Calculated properties

AuNZr3 (Pm-3m); DFT (r2SCAN) (remark: without LO-TO splitting); highest Γ-point phonon frequency 569 1/cm
cadmium monoxide (CdO) (I4/m), uniaxially strained by +3.6% along [100]; DFT (r2SCAN) (remark: without LO-TO splitting); highest Γ-point phonon frequency 552 1/cm [experiment: unstrained CdO (rocksalt, Fm-3m): highest zone-centre phonon 262 cm⁻¹ (infrared measurements)]